First-principles data

formula; symmetry; system; method; calculated band gap [eV]; measured
Zn₄MgO₅; I-4, No. 82; (100) facet, 7.2 Å film; r2SCAN; 1.72; Mg0.2Zn0.8O (wurtzite, P63mc): band gap = 3.58 eV (film, 300 K, UV-Vis transmittance and reflectance)
Sn₂SSe₃; -; 2D sheet; HSE03; 1.38; -